Simulation summary

Crystal; Symmetry; Case; Method; Remark; Result; experiment
C6H5FN2; P-1; -; r2SCAN+D3(BJ); doubtful; CBM effective mass 5.38 m0; -
Hf2Ni4ZnAl; #164; -; DFT-r2SCAN; -; "electronic density of states near the Fermi level (within about 0.2 eV) 0.629 states/eV per atom; G_Hill 64.49 GPa; polycrystalline Young's modulus (Hill) 171.5 GPa; second-order elastic constant C11 256.5 GPa; second-order elastic constant C12 134.1 GPa; second-order elastic constant C13 116.3 GPa"; -
CsMg3CdSb3; #25; -; MACE-MPA-0 (machine-learned potential); -; V/N 33.2 Å³/atom; -
LaIrSiP; #129; -; DFT-r2SCAN; -; formation energy from the elements -1.31 eV atom⁻¹; -
Cs2UO4; #65; +3% uniaxial strain along [100]; DD-r2SCANH; doubtful: the step to a band edge, which was taken from another method's bands, may not hold here; theoretical energy gap 5.94 eV; -
Ca5P8; #12; +2% biaxial strain in the (001) plane, other dimensions held; DSH; -; theoretical minimum direct band gap 2.096 eV; -
Nb3CrN3; #71; -; DFT-r2SCAN; -; magnetic moment 0.20 μB per atom; -
Hf4Co; #72; -; vdW-DF-cx; doubtful: it includes the strain energy of another functional's geometry; formation energy from the elements -0.13 eV atom⁻¹; -
HgCl2; P-3m1; -; TASK; -; theoretical minimum direct band gap 3.635 eV; HgCl2 (Pnma): band gap = 4.4 eV
CuPtCo2O4; #13; at 2 GPa; DFT-r2SCAN; -; "unit-cell parameter a 6.064 angstrom; lattice parameter b 5.612 angstrom; c-axis length 4.863 angstrom; calculated density 9.172 g cm⁻³; mean distance to the closest neighbouring atom 1.901 angstrom; minimum first-shell coordination distance d_min of Cu 1.918 angstrom"; -
FeNi; #166; -; WC; doubtful: it includes the strain energy of another functional's geometry; energy per atom referenced to the CsCl-type structure -96.07 meV/atom; -
AgAuNiSb; #156; -; DFT-HSE06; -; lowest zone-center optical phonon frequency (negative if imaginary) 14.62 cm⁻¹; -
Ga2Sb2Te5Se; #1; -; DFT-HSE06; -; V/N 34.4 Å³/atom; -
rock-salt ScN; Fm-3m; -0.75% biaxial strain in the (110) plane; OFR2; -; V/N 11.2 Å³/atom; unstrained ScN (Fm-3m): volume = 11.46 Å³/atom (diffraction)
Hg4AgAl3; P4/mmm; -; vdW-DF3-opt1; -; V/N 20.0 Å³/atom; -
Ti3Se4; #12; +1.2% shear strain between [010] and [001]; r2SCAN-L; doubtful; magnetic moment 0.03 μB per atom; -